DFT results

We ran r²SCAN on Ba6SrCa2Zn3 (space group Cmm2) and found that its formation energy per atom is -0.07 eV atom⁻¹.
We ran GGA-PBEsol on 33R-SiC (space group R3m) (+3% biaxial strain in the (0001) plane) and found that its low-frequency dielectric constant is 10.9. In experiments on unstrained SiC (phase not stated), the static permittivity is 9.66 (single crystal, 300 K).
When intermetallic LaAlSn (space group P-6m2) is calculated with MACE-MPA-0 (machine-learned potential), the lowest zone-centre optic mode frequency (negative when imaginary) is -69.05 cm^-1.
When Rh (space group P63/mmc) (under biaxial strain of +1% in the (0001) plane) is calculated with HSE03, the DOS within ~0.2 eV of EF is 1.223 states/eV per atom and the average electron speed at the Fermi level is 4.291 10⁵ m/s.
When ordered Cs0.5Rb1.5PdTe2 (space group C2) is calculated with PET-OMat-S (machine-learned potential), the average volume per atom is 37.2 Å³ per atom.
We ran BLYP on the molybdenum manganese silicide MoMn2Si (space group Fm-3m) and found that its DOS within ~0.2 eV of EF is 0.598 states/eV per atom and its average electron speed at the Fermi level is 2.081 10⁵ m/s.
We ran GGA-PBEsol on WRu2Ir (space group Cmcm) and found that its DOS within ~0.2 eV of EF is 0.640 states/eV per atom, its modulus of rigidity (Hill average) is 216.0 GPa, its Hill-averaged Young's modulus is 539.9 GPa, its VRH Poisson's ratio is 0.250, its polycrystalline longitudinal sound velocity is 6.141 km/s and its polycrystalline transverse sound velocity is 3.547 km/s.
We ran HSE on Cu2CoGeSe4 (space group I-42m) and found that its magnetic moment is 0.00 μB per atom.
When the indium bismuth phosphide In4BiP3 (space group P-43m) is calculated with r²SCAN, the bulk elastic modulus is 57 GPa.
We ran GFN1-xTB (tight binding) on BeCu2BrCl3 (space group Cm) (under biaxial strain of -1.6% in the (010) plane) and found that its lowest zone-centre optic mode frequency (negative when imaginary) is 64.48 cm^-1.
We ran HSE12s+SOC on intermetallic MoPt (space group P21/m) and found that its calculated energy gap is 0.00 eV.
When ordered Zr0.5Ti0.5V2Mo3 (space group C2/m) is calculated with HSE, the DOS within ~0.4 eV of EF is 0.812 states/eV per atom.
When the vanadium gallium germanide V4GaGe (space group P4/mmm) (under biaxial strain of +2% in the (001) plane) is calculated with r²SCAN (remark: without LO-TO splitting), the maximum zone-center phonon frequency (no LO-TO splitting) is 326 cm^-1.
We ran r²SCAN+rVV10 on zircon-type LuVO4 (space group I41/amd) and found that its calculated minimum direct band gap is 3.318 eV. Experimentally, it has a band gap of 3.79 eV (normal-incidence reflectance maximum).
We ran HSE on the lanthanum nickel silicide LaNi2Si2 (space group I4/mmm) and found that its DOS within ~0.2 eV of EF is 0.500 states/eV per atom.
We ran r²SCAN+D3(BJ) on SrO (space group P63/mmc) (started as P63/mmc) and found that its low-frequency dielectric constant is 9.2. When SrO (Fm-3m) is measured, the static permittivity is 13.
When the magnesium indium oxide Mg3In2O6 (space group R3m) is calculated with r²SCAN+D3(BJ)-ATM (remark: doubtful), the mh* (harmonic average over directions) is 2.444 mₑ.
We ran TASK on the rubidium zinc antimonide RbZnSb (space group P-6m2) (in the RbZnAs lattice) and found that its calculated minimum direct band gap is 2.440 eV.
We ran DFT-LDA on LaAgCdAs2 (space group P3m1) and found that its calculated minimum direct band gap is 0.221 eV.
When CSe2 (space group C2221) is calculated with r²SCAN, the mass density is 4.483 g/cm3, the average nearest-neighbor distance is 1.994 Å, the unit cell dimension a is 5.156 Å, the b is 9.979 Å, the lattice parameter c is 9.789 Å and the ⟨d⟩ from the C site to its 4 NNs is 2.012 Å.
When InAl6P6As (space group R3m) (on the lattice of GaAl6P6As) is calculated with DFT-LDA, the calculated energy gap is 0.93 eV.
We ran MACE-MPA-0 (machine-learned potential) on the barium silver oxide BaAgO2 (space group Cmmm) (remark: without LO-TO splitting) and found that its maximum zone-center phonon frequency (no LO-TO splitting) is 407 cm^-1.
When SnSi4Ge2C (space group Cm) (under biaxial strain of -1.5% in the (001) plane) is calculated with PET-OMat-S (machine-learned potential), the average volume per atom is 19.2 Å³ per atom.
We ran AM05 on AlAsO4 (space group Fd-3m) and found that its average volume per atom is 10.8 Å³ per atom. Measurements on AlAsO4 (P3121) find a volume of 13.61 Å³/atom (173 K, diffraction).
We ran MACE-MPA-0 (machine-learned potential) on Sc4SnC2Sb (space group P-6m2) and found that its modulus of rigidity (Hill average) is 56.44 GPa, its Hill-averaged Young's modulus is 138.9 GPa, its elastic tensor component C11 is 187.5 GPa, its elastic tensor component C12 is 67.09 GPa, its elastic tensor component C13 is 32.73 GPa and its elastic tensor component C33 is 146.1 GPa.
When MgAu2GeO4 (space group I-4) is calculated with HISS (remark: doubtful), the calculated minimum direct band gap is 1.281 eV.
When Sc2SSe2 (space group C2/m) is calculated with PET-MAD-S 1.6 (machine-learned potential), the average volume per atom is 23.2 Å³ per atom.
We ran r²SCAN+SOC on the calcium fluoride CaF2 (space group Fm-3m) and found that its calculated energy gap is 8.03 eV. Experiment gives it a band gap of 11.8 eV (indirect).
When V4CN (space group P-3m1) (on the lattice of Ta4CN) is calculated with r²SCAN, the DOS within ~0.2 eV of EF is 0.799 states/eV per atom, the directionally averaged bare plasma frequency is 2.866 eV, the intraband plasma frequency ωp (E ∥ ab) is 2.826 eV, the ωp ∥ c is 2.943 eV, the directionally averaged resistivity–mean free path product is 16.43 10⁻¹⁶ Ω m² and the (ρλ)_ab is 15.70 10⁻¹⁶ Ω m².
We ran HSE on GaB2P3 (space group P3m1) and found that its average volume per atom is 14.3 Å³ per atom.
We ran GGA-PBEsol on Hg6S2Te3Se (space group P1) and found that its formation energy per atom is -0.16 eV atom⁻¹.
We ran GGA-PBEsol on LaYCoNiSe6 (space group R3) and found that its formation energy per atom is -1.02 eV atom⁻¹.